Calculated properties

| Formula | Space group | Case | Method | Remark | Result | experimental value |
|---|---|---|---|---|---|---|
| Cs₂HgBr | Cmcm | (001) slab, t_film = 10.3 Å | r2SCAN+SOC | - | work function φ 1.75 eV | - |
| V₂Mn₃CoSi₂ | R3m | gallium on the cobalt site, substitution level 1/4 | SevenNet-l3i5 (machine-learned potential) | - | substitution energy 1.43 eV | - |
| MgSc₃In₂ | - | (110)-oriented slab, ~8 Å thick, outermost In replaced by Al | PBEsol | - | ⟨dNN⟩ 2.972 angstrom; height difference Δz between the highest and lowest atoms 5.181 angstrom; substituent–host nearest-neighbor distance in the film 2.972 angstrom | - |
| SrGaP | Pnma | chlorine on the phosphorus site, substitution level 1/8 | r2SCAN-L | doubtful: it includes the strain energy of another functional's geometry | substitution energy -0.53 eV | - |
| ilmenite-type LiNbO3 | R-3 | Gd substituting for Nb, 1 in 8 | DSH | - | calculated largest spacing between adjacent energy levels near the Fermi level 6.533 eV; calculated occupied-unoccupied gap 6.533 eV; net spin magnetic moment per cell 7 μ_B; largest single-site spin moment (m_max) 6.886 μ_B | undoped LiNbO3 (R3c): optical gap 3.78 eV |
| Bi₈SeS₅Te₆ | Pm | - | PET-MAD-S 1.6+D3(BJ) (machine-learned potential) | - | modulus of rigidity (Hill average) 16.56 GPa; Hill Young's modulus EH 40.79 GPa; largest normal-mode wavenumber at the simulation cell's Brillouin-zone center 252.2 1/cm; enthalpy of mixing ΔH_mix from the R3m end members Bi₄Se₃Te₃ and Bi₄S₃Te₃ -2.087 meV/atom; Poisson's ratio νH in the Hill approximation 0.232 | - |
| TiMoSiGe | Pmm2 | bismuth on the germanium site, substitution level 1/8 | vdW-DF3-opt1 | - | average DOS within approximately ±0.4 eV of the Fermi level 0.700 states/eV per atom | - |
| TaMo₃Se₆Te₂ | P3m1 | antimony on the molybdenum site (site 2 of 3), substitution level 1/9 | rVV10 | - | average DOS within approximately ±0.4 eV of the Fermi level 0.358 states/eV per atom; electron spin polarization in an energy window around EF -0.72 %; largest single-site spin moment (m_max) 0.138 μ_B | - |
| Rh₂NiSe₆ | P1̄ | - | r²SCAN | - | calculated E_gap 0.00 eV | - |
| V₄Pt₅Au | P4/mmm | (101) slab, t_film = 10.7 Å | r²SCAN | doubtful | calculated E_gap 0.00 eV | - |
| Mn₂Ga₅ | P4/mbm | (100) slab, t_film = 13.0 Å | r2SCAN+rVV10 | - | total magnetic moment per atom 0.83 μB per atom | - |
| Zr₆MnS₂ | P31m | neutral sulfur vacancy, periodic cell with 27 atoms | PBEsol | - | average outward relaxation of the first-neighbor shell around the defect 0.054 angstrom; maximum host-atom displacement 0.161 angstrom | - |
| Li8TeSe3O16 | P2 | neutral Li vacancy (site 5 of 5), 28-atom cell | PBEsol | - | net spin magnetic moment per cell 1.001 μ_B | - |
| TlAuSe | C2/m | Sb substituting for Se, 1 in 12 | PBEsol | - | average DOS within approximately ±0.4 eV of the Fermi level 0.175 states/eV per atom | - |
| TaVMo2O11 | R3m | sheet, 2 layers | HSE06+D3 | - | calculated minimum vertical band gap 2.036 eV | - |
| BaCuSbTe3 | P21/m | - | PBEsol | - | minimum distance between any two atoms 2.597 angstrom | - |
| CoCu₄ | R3̄m | (101̄1) slab, t_film = 8.6 Å | PBEsol | - | total magnetic moment per atom 0.32 μB per atom | - |
| PtAgHg₃Cu₃ | Pmmm | - | r2SCAN+SOC | - | average DOS within approximately ±0.4 eV of the Fermi level 0.307 states/eV per atom | - |
| CaMnF6 | C2/m | (100) surface, 3.9 Å film | optPBE-vdW | - | total magnetic moment per atom 0.38 μB per atom | - |
| V4W | R-3m | (11-20) surface, 8.5 Å film | optB86b-vdW | - | work function φ 4.91 eV | - |
| Rb2CdNiF6 | Fm-3m | neutral Ni vacancy, 40-atom cell | PBEsol | not the ground state | net spin magnetic moment per cell 4 μ_B; largest single-site spin moment (m_max) 1.106 μ_B | - |
| YNi₄GaAl₂ | R3̄m | (101̄0) slab, t_film = 3.5 Å | HSEsol | - | work function φ 3.58 eV | - |
| BaHOBr | Pnma | (010) slab, t_film = 6.5 Å | r2SCAN+rVV10 | - | ionization potential (IP) 6.01 eV | - |
| In₆Al₂Sb₃P₃As₂ | Cm | - | PET-OMAD-S+D3(BJ) (machine-learned potential) | - | K0 58 GPa | - |
| VNi | P4/nmm | - | LDA | - | calculated E_gap 0.00 eV | - |
| FrPbBi | Imm2 | (010) slab, t_film = 10.8 Å | HSE12 | - | calculated E_gap 1.09 eV | - |
| zinc-blende ZnTe | - | (110) slab, t_film = 12.8 Å | LAK | - | conduction band minimum below the vacuum level 3.10 eV | ZnTe (F-43m): electron affinity 3.53 eV |
| Sc₄CSe₃ | I4/mmm | - | r²SCAN | - | single-crystal elastic constant C33 158.9 GPa; single-crystal elastic constant C44 49.04 GPa; Poisson's ratio νH in the Hill approximation 0.227; polycrystalline P-wave velocity 6.041 km/s; transverse acoustic velocity vT in polycrystalline form 3.592 km/s; θD from elastic constants 445.5 K | - |
| ZnInNO | Pca2₁ | (100) slab, t_film = 8.8 Å | HISS | doubtful: it includes the strain energy of another functional's geometry | surface energy per unit area 1.25 J/m2 | - |
| Fe₃CoSi₄ | R3 | gold on the iron site, substitution level 1/12 | HSE12s | - | average DOS within approximately ±0.4 eV of the Fermi level 0.156 states/eV per atom; electron spin polarization in an energy window around EF 16.70 %; net spin magnetic moment per cell 21.01 μ_B; largest single-site spin moment (m_max) 2.214 μ_B | - |
| ScCo | Pm3̄m | (110) slab, t_film = 6.5 Å | PBEsol+DMFT | - | calculated E_gap 0.00 eV | bulk ScCo (CsCl type, Pm-3m): band gap 0 eV (a metal, no gap) |
| Pt5GaBi | P4/mmm | Sb substituting for Bi, 1 in 4 | r2SCAN+SOC | - | average DOS within approximately ±0.4 eV of the Fermi level 0.351 states/eV per atom | - |